First-principles data

When a sheet of hafnium zirconium sulfide HfZrS4 is calculated with DFT-r2SCAN, the ionization energy is 6.8 eV.
When the (10-10) surface of rhombohedral sodium nitride NaN3 (R-3m, no. 166) (film thickness 7.4 Å) is calculated with LAK, the ionization energy is 4.2 eV.
We ran DFT-HSE06 on the (110) surface of monoclinic vanadium niobium oxide VNbO4 (C2/m, no. 12) (film thickness 3.7 Å) and found that its ionization energy is 6.4 eV.
When the (010) surface of monoclinic scandium lead bismuth oxide ScPb2BiO6 (P2_1/c, no. 14) (film thickness 5.8 Å) is calculated with HISS+SOC, the ionization energy is 6.3 eV.
We ran DFT (LDA) on the (100) surface of monoclinic tin germanide SnGe3 (C2, no. 5) (10.4 Å slab, dangling bonds saturated with H) and found that its ionization energy is 4.4 eV.
We ran DFT-PBEsol on the (010) surface of monoclinic Ga2Ge2O7 (P2_1/c, no. 14) (film thickness 9.7 Å) and found that its ionization energy is 7.8 eV.
When the (010) surface of MgCdSSe (Pmc21) (21.5 Å film) is calculated with HISS, the ionization energy is 7.0 eV.
We ran DFT-r2SCAN on the (11-20) surface of MgSnF6 (R-3) (13.3 Å film) and found that its ionization energy is 9.9 eV.
We ran DFT-HSE06 on the (110) surface of cubic HLaO (F-43m, no. 216) (film thickness 6.0 Å) and found that its ionization energy is 4.8 eV.
When the (010) surface of Si5CGe4 (Cm) (7.5 Å film) is calculated with DFT (LDA), the ionization energy is 4.6 eV.
We ran r2SCAN+rVV10 on the (110) surface of monoclinic Ge3Ni2O8 (C2/m, no. 12) (film thickness 14.6 Å) and found that its ionization energy is 6.6 eV.
When the (100) surface of RbLiCl2 (Cmcm) (8.2 Å film) is calculated with HSEsol, the ionization energy is 7.4 eV.
When the (100) surface of tetragonal CeCuOS (P4/nmm, no. 129) (film thickness 3.8 Å) is calculated with DFT-PBEsol, the ionization energy is 3.7 eV.
We ran DFT (LDA) on the (010) surface of CaSn2Se3 (C2/m) (12.7 Å film) and found that its ionization energy is 5.2 eV.
We ran r2SCAN+D3(BJ)-ATM on the (110) surface of tetragonal AsLa2Sb (P4/mmm, no. 123) (film thickness 9.4 Å) and found that its ionization energy is 3.9 eV.
We ran r2SCAN+SOC on the (100) surface of tetragonal BaFLaS2 (P4/nmm, no. 129) (film thickness 4.2 Å) and found that its ionization energy is 5.5 eV.
We ran GAM on a sheet of In4STe3 (remark: doubtful) and found that its ionization energy is 5.6 eV.
We ran HLE16 on the (110) surface of orthorhombic Pb2SeTe (Pmn2_1, no. 31) (film thickness 12.6 Å) and found that its ionization energy is 5.5 eV.
When the (010) surface of monoclinic scandium indium zinc selenide ScInZnSe3 (P2_1/m, no. 11) (film thickness 5.8 Å) is calculated with DFT-PBEsol, the ionization energy is 4.6 eV.
We ran DFT (LDA) on a sheet of rhombohedral CaIMgSb (R-3m, no. 166) (2L) and found that its ionization energy is 5.4 eV.
We ran DFT-PBEsol on the (110) surface of ZnTe (F-43m) (17.1 Å film) and found that its ionization energy is 5.1 eV. Experimentally, the (110) surface of ZnTe (F-43m) has an ionisation energy of 5.75 eV ((110) face).
When the (010) surface of monoclinic Ge3SSeTe (Cm, no. 8) (film thickness 7.9 Å) is calculated with DFT (LDA), the ionization energy is 5.0 eV.
We ran DFT-r2SCAN on the (110) surface of Pb4GeTe5 (I4) (21.3 Å film) and found that its ionization energy is 4.6 eV.
When the (001) surface of monoclinic AgBO2 (C2/c, no. 15) (film thickness 9.5 Å) is calculated with DFT (LDA), the ionization energy is 6.7 eV.
When the (010) surface of monoclinic copper cadmium gallium sulfide CuCdGaS3 (Cm, no. 8) (film thickness 7.7 Å) is calculated with WC, the ionization energy is 5.3 eV.
We ran DFT-r2SCAN on the (010) surface of orthorhombic Cu2GeS2Se (Imm2, no. 44) (film thickness 16.8 Å) and found that its ionization energy is 4.7 eV.
When the (100) surface of tetragonal lanthanum cobalt antimonide LaCoSb2 (P4/nmm, no. 129) (film thickness 4.3 Å) is calculated with DFT-r2SCAN, the ionization energy is 4.4 eV.
We ran PBEsol+D3(BJ) on a sheet of TeAsI (P21/m) (4 layers) and found that its ionization energy is 5.4 eV.
When a sheet of orthorhombic zirconium tin selenide ZrSnSe4 (Imm2, no. 44) (2L) is calculated with DFT-r2SCAN (remark: doubtful), the ionization energy is 5.7 eV.
When the (11-20) surface of rhombohedral calcium silver fluoride CaAgF3 (R3c, no. 161) (film thickness 11.9 Å) is calculated with DFT-PBEsol, the ionization energy is 5.8 eV.
We ran HSE12+SOC on the (11-20) surface of trigonal cesium mercury bismuth fluoride CsHgBiF6 (P312, no. 149) (film thickness 6.2 Å) and found that its ionization energy is 8.5 eV.
When the (110) surface of cubic Cs-Na-Bi compound CsNa2Bi (Fm-3m, no. 225) (film thickness 8.6 Å) is calculated with DFT-HSE06, the ionization energy is 2.9 eV.